{"compound": "TlFeI3", "space_group": "Pnma", "method": "r2SCAN+rVV10", "mean atomic volume [Å³ per atom]": 33.1, "experiment": "volume = 33.77 Å³/atom (diffraction)"}